Computed values

As1 Ca3 Sb1 [No. 221], +2.4% strain along [110], no Poisson relaxation by PET-OMat-S (machine-learned potential) (remark: without LO-TO splitting) → highest optical phonon frequency at Γ 303 cm⁻¹
In3 Sb3 Se1 Te8 [No. 8] by PBE+D3(BJ) → heat of formation -0.21 eV per atom
ordered In0.5Al0.5Sb0.5As0.5 [No. 160] by revPBE → heat of formation -0.20 eV per atom
vanadium niobium carbide VNbC2 [No. 123] by PET-OMAD-S (machine-learned potential) → volume 10.0 Å³ per atom
titanium nitride TiN [No. 225], in the unit cell of TiC by DFT (LDA) → bulk modulus B 249 GPa [observed: unstrained TiN (rock-salt, Fm-3m): bulk modulus = 318 GPa]
intermetallic LiMgAuSn [No. 216] by DFT-PBEsol → volume 18.0 Å³ per atom [observed: volume = 16.89 Å³/atom (diffraction)]
Ga2AsN3 [R3] by DFT-r2SCAN → volume 12.6 Å³ per atom
Fe6CoPt [Amm2] by SCAN → D(E) averaged from about 0.2 eV below to about 0.2 eV above EF 0.337 states/eV per atom, DOS spin polarization near EF -15.42 %, maximum atom-resolved spin moment 2.924 μ_B
intermetallic MnPtNi6 [No. 25] by DFT-PBEsol → magnetic moment per atom 0.92 μB per atom
lanthanum yttrium platinum germanide LaYPt4Ge4 [No. 99] by PET-MAD-S 1.6 (machine-learned potential) → volume 19.0 Å³ per atom
ordered TiSe1.5S0.5 [No. 8] by DFT (LDA) → volume 19.4 Å³ per atom
CuAu-ordered InGaSb2 [P-4m2], +1% uniaxial strain along [110] by SCAN → volume 31.7 Å³ per atom